Calculated properties

Within DFT-PBE, TiTa2Nb2N5 (space group I4/mmm) (remark: doubtful: it includes the strain energy of another functional's geometry) is found to have a ΔHf of -1.32 eV/atom.
Within DFT-PBE, CrZrN2 (space group No. 164) (remark: not the ground state; without LO-TO splitting) is found to have a maximum zone-center phonon frequency (no LO-TO splitting) of 551 cm^-1.
Al2PAs (space group R3m) was studied in DFT (LDA), where its volume equals 21.4 A^3/atom.
In4Cu (space group No. 139) was studied in DFT (r2SCAN), where its ΔHf equals 0.06 eV/atom.
NbLiO3 (space group No. 12) (uniaxial [010] strain of +0.8%) was studied in DFT (LDA), where its calculated electronic band gap equals 3.34 eV. Experiment gives unstrained NbLiO3 (R3c) a band gap of 4.0 eV (approximate value).
Within vdW-DF-C09, VWC2 (space group No. 25) (under biaxial strain of -1.5% in the (100) plane) is found to have a volume of 9.6 A^3/atom.
Within DFT-PBEsol, Hf2CuZnSi4 (space group P-4m2) is found to have a ΔHf of -0.53 eV/atom.
NbTaLi2O6 (space group No. 83) was studied in DFT-PBEsol, where its hole effective mass (harmonic mean over directions) equals 1.776 m₀.
Within PET-OMAD-S (machine-learned potential), ZnSiN2 (space group No. 160) (+1.6% biaxial strain in (0001), no Poisson relaxation) is found to have an energy relative to the unstrained structure of 6.966 meV/atom and a mean biaxial stress (tension positive) of 6.550 GPa.
InAl2P3 (space group P3m1) was studied in WC, where its hole effective mass (harmonic mean over directions) equals 0.295 m₀.
B1 PbTe was studied in DFT-PBE, where its lattice constant a equals 6.569 Å, its volumetric mass density equals 7.845 g/cm³, its mean NN distance equals 3.285 Å, its shortest Pb nearest-neighbour distance equals 3.285 Å and its d_max from Pb to its first coordination shell equals 3.285 Å. Measurements on it find a = 6.438 Å (altaite, B1) and a density of 8.16 g/cm³ (altaite, 293 K).
MnVO4 (space group P21/c) (+0.8% biaxial strain in the (010) plane) was studied in DFT-PBE, where its volume equals 10.0 A^3/atom.
Within DFT-PBE, Ni3Pt3Fe2 (space group No. 115) (-3% biaxial strain in (001), no Poisson relaxation) is found to have a calculated electronic band gap of 0.00 eV.
β-HGaO2 (+2% biaxial strain in (001), no Poisson relaxation) was studied in optB88-vdW, where its calculated electronic band gap equals 2.91 eV. In the lab, HGaO2 (Pnma) shows a band gap of 4.9 eV (nanostructure, UV-vis absorption).
Within PBE+U, Nb2ZnCo2O8 (space group No. 15) is found to have a magnetic moment of 0.00 μB/atom.
A two-dimensional structure of Ni2PClBr2 was studied in RPBE (remark: doubtful), where its E_vac − EF equals 5.66 eV.
Ni3PtSi4 (space group No. 6) was studied in DFT (r2SCAN) (remark: doubtful: it includes the strain energy of another functional's geometry), where its ΔHf equals -0.52 eV/atom.
L12 MgAg3 was studied in DFT-PBE, where its bulk modulus B equals 78 GPa.
Within MACE-MPA-0 (machine-learned potential), Zn3O4 (space group No. 227) (under biaxial strain of +2.4% in the (111) plane) is found to have a volume of 11.4 A^3/atom.
Within DFT-PBEsol, CoIrNi (space group No. 156) (remark: doubtful) is found to have a magnetic moment of 0.00 μB/atom.
Within rev-vdW-DF2, MoPI (space group No. 187) is found to have a lattice constant a of 3.691 Å, a length of lattice vector c of 12.39 Å, a volumetric mass density of 5.765 g/cm³ and a mean NN distance of 2.582 Å.
Within WC, a sheet of WSSe is found to have an E_vac − EF of 5.30 eV.
GeSi7 (space group No. 121) was studied in DFT (r2SCAN), where its elastic stiffness coefficient c33 equals 164.2 GPa, its elastic stiffness coefficient c44 equals 81.16 GPa, its Poisson's ratio from the Hill-averaged bulk and shear moduli equals 0.211, its empirical Vickers hardness estimate equals 10.26 GPa, its longitudinal wave velocity of the polycrystalline aggregate equals 8.231 km/s and its transverse acoustic velocity vT in polycrystalline form equals 4.984 km/s.
Within HSE06@PBE, Zn3Hg3Mg2S8 (space group No. 156) (under biaxial strain of -2% in the (0001) plane) is found to have a calculated electronic band gap of 1.19 eV.